Compound, Space group, Case, Method, Remark, Result, observed
Ti2Mo3Si3, Cmcm, -, r2SCAN+rVV10, -, density 6.59 g/cm³; energy above competing phases 73 meV/atom; cohesive energy 5.86 eV/atom; states at Fermi level 0.69 per eV per atom, -
sodium tin arsenide (NaSnAs), "P63mc, no. 186", -, derived from G0W0 from r2SCAN (with r2SCAN's spin-orbit coupling added), -, calculated mismatch between 1.7 eV and the gap by G0W0 with spin-orbit coupling 0.76 eV, -
lithium silver niobium oxide (LiAgNb2O6), "R3, no. 146", -, r2SCAN+rVV10, -, density 5.73 g/cm³; energy above competing phases 26 meV/atom; cohesive energy 5.99 eV/atom, -
TlSbP2Se6, "P21, no. 4", -, "r2SCAN, of the electrons alone, at long wavelengths", -, birefringence 0.198; refractive index 2.930, -
NaLaGeSe4, "Ama2, no. 40", -, r2SCAN+rVV10, -, calculated band gap 1.64 eV, -
Co2AlGe2, P-3m1, compare: mixture, RPBE, -, band gap in RPBE 0.00 eV, -
manganese carbide (Mn5C2), "C2/c, no. 15", spin polarization neglected, DFT (r2SCAN), -, energy of formation 0.25 eV per atom, -
SrBiO2Cl, "Cmcm, no. 63", -, hybrid DFT (HSE06), -, calculated least direct gap 4.58 eV; density 5.98 g/cm³; energy above competing phases 7 meV/atom, band gap = 3.5 eV (powder)
LiZn3, Cmcm, -, DFT (r2SCAN), -, energy of formation -0.13 eV per atom, -
scandium technetium carbide (ScTc3C), "Pm-3m, no. 221", -, DFT (PBEsol), -, largest atomic moment 0.23 μB; magnetisation 0.21 T; size of the spin polarisation at Fermi level 1 %; lead of parallel spins over the best other order 5 meV per magnetic atom, -
neodymium tantalum niobium oxide (Nd4TaNb3O16), "P2, no. 3", -, DFT (r2SCAN), -, volume 13.4 Å³ per atom, -
GeCl3, "R-3, no. 148", -, r2SCAN+D4, without LO-TO splitting, top optical phonon 429 cm⁻¹, -